DFT results

We ran DFT-PBE on ScAlAs<sub>2</sub> (No. 115) and found that its electron effective mass m* is 0.47 m_0.

When HfZrTi<sub>2</sub>N<sub>4</sub> (No. 99) is calculated with SevenNet-0 (machine-learned potential), the B<sub>0</sub> is 300 GPa.

In experiments on VMn (Pm-3m), a = 2.904 Å (powder, X-ray Debye-Scherrer). When VMn (Pm-3m) is calculated with DFT-PBEsol, the a-axis lattice constant is 2.837 angstrom, the crystal density is 7.700 g/cm^3 and the mean nearest-neighbor separation is 2.457 angstrom.

Measurements on unstrained Sr2InTaO6 (P21/c) find a band gap of 3.84 eV (powder, diffuse reflectance). When Sr<sub>2</sub>InTaO<sub>6</sub> (No. 87) (at the lattice parameters of Sr<sub>2</sub>GaTaO<sub>6</sub>) is calculated with r2SCAN+rVV10, the calculated minimum direct band gap is 5.319 eV.

In the lab, unstrained LuAu (Pm-3m) shows a volume of 21.35 Å³/atom (diffraction). When B2 LuAu (Pm-3m) (+3% biaxial strain in the (001) plane) is calculated with DFT-PBE, the volume is 22 Å3/atom.

We ran DFT (LDA) on Ti<sub>2</sub>InC (No. 194) and found that its DOS within ~0.2 eV of E<sub>F</sub> is 0.311 states/eV per atom.

We ran DFT-PBEsol on AlBAs2 (R3m) (+1.6% biaxial strain in the (0001) plane) and found that its G<sub>VRH</sub> is 57.08 GPa, its VRH Young's modulus is 138.9 GPa, its c<sub>11</sub> is 149.6 GPa, its c<sub>12</sub> is 36.02 GPa and its c<sub>13</sub> is 40.47 GPa.

When TiNb<sub>3</sub> (No. 123) (at the lattice parameters of TiW<sub>3</sub>) is calculated with DFT-r2SCAN, the ρλ perpendicular to the c-axis is 3.988 10⁻¹⁶ Ω m² and the ρλ along the c-axis is 5.171 10⁻¹⁶ Ω m².

Measurements on Tc (P63/mmc) find a shear modulus of 124 GPa (hcp, polycrystal, 78 K) and a Young's modulus of 328 GPa (hcp, polycrystal, 78 K). We ran PET-OMAD-S (machine-learned potential) on hcp Tc (No. 194) and found that its G<sub>VRH</sub> is 103.5 GPa, its VRH Young's modulus is 276.0 GPa, its c<sub>11</sub> is 396.9 GPa, its c<sub>12</sub> is 230.8 GPa, its c<sub>13</sub> is 191.3 GPa and its c<sub>33</sub> is 464.2 GPa.

Measurements on AgNO3 (Pbca) find a volume of 12.97 Å³/atom (diffraction). When AgNO<sub>3</sub> (No. 167) is calculated with PBE+D3, the volume is 13 Å3/atom.

We ran DFT-PBEsol on NbTaMo2 (Fm-3m) (on the lattice of NbWMo2) and found that its electron-phonon mass enhancement parameter λ is 0.259 and its mean free path l<sub>e</sub> of conduction electrons at room temperature is 17.40 nm.

We ran DFT (LDA) on CaAlSiH (P3m1) (-3% biaxial strain in the (0001) plane, other dimensions held) (remark: doubtful: the gap is so narrow that the bands may be inverted) and found that its orientationally averaged effective hole mass (harmonic average) is 0.246 m_0.

When CaMgC2O6 (R-3) is measured, a = 4.83, c = 16 Å (dolomite, approximate value) and the density is 2.85 g/cm³ (dolomite, specific gravity). When dolomite CaMgC2O6 (R-3) is calculated with DFT-PBEsol, the a-axis lattice constant is 4.818 angstrom, the cell length c is 15.85 angstrom, the crystal density is 2.882 g/cm^3 and the mean nearest-neighbor separation is 1.480 angstrom.

We ran GW (G₀W₀@PBE) on tetragonal PbTiO<sub>3</sub> (-2.4% biaxial strain parallel to (001)) and found that its calculated VBM–CBM gap is 3.7 eV.

We ran spline MEAM (force field) on α-Ti (No. 194) (-3.6% biaxial strain parallel to (0001)) (remark: without LO-TO splitting) and found that its highest-frequency Γ mode without LO–TO splitting is 202 1/cm.

We ran DFT-r2SCAN on Ta<sub>2</sub>CuAl (No. 123) and found that its E<sub>form</sub> is -0.1 eV per atom.

When B1 BaTe (+2% biaxial strain parallel to (110)) is calculated with PBE+D3(BJ), the orientationally averaged effective hole mass (harmonic average) is 0.285 m_0, the strain energy is 6.536 meV/atom and the mean in-plane normal stress in the tension-positive convention is 1.194 GPa.

Experimentally, unstrained SrZn2Sb2 (P-3m1) has a band gap of 0.27 eV (polycrystal, thermal gap from the Seebeck maximum). When SrZn<sub>2</sub>Sb<sub>2</sub> (No. 164) (+4.5% biaxial strain parallel to (0001)) is calculated with PBE+D3(BJ), the calculated VBM–CBM gap is 0.0 eV.

When L10 AuCu (P4/mmm) (at 6 GPa) is calculated with DFT-PBEsol, the c<sub>13</sub> is 193.6 GPa, the c<sub>33</sub> is 211.1 GPa, the c<sub>44</sub> is 88.77 GPa, the Poisson's ratio (Voigt–Reuss–Hill average) is 0.400, the speed of sound (longitudinal, polycrystalline) is 4.073 km s⁻¹ and the transverse elastic wave velocity in the polycrystal is 1.663 km s⁻¹.

We ran PET-MAD-S 1.6+D3(BJ) (machine-learned potential) on NaLi<sub>2</sub>F<sub>3</sub> (No. 71) and found that its B<sub>0</sub> is 67 GPa.

Measurements on Rb (Im-3m) at ambient pressure find a volume of 87.10 Å³/atom (5 K, diffraction). When Rb (Im-3m) (at 6 GPa) is calculated with SevenNet-0 (machine-learned potential), the volume is 45 Å3/atom.

When 3R-CaSi2 (R-3m) (at 1 GPa) is calculated with DFT-PBE, the DOS within ~0.2 eV of E<sub>F</sub> is 0.229 states/eV per atom and the mean carrier speed at the Fermi energy is 4.026 10⁵ m/s.

Experimentally, NaNCS (Pnma) has a volume of 19.36 Å³/atom (diffraction). When NaNCS (R3m) is calculated with DFT-r2SCAN, the volume is 19 Å3/atom.

We ran BLYP on NiPtAl (No. 107) and found that its calculated VBM–CBM gap is 0.0 eV.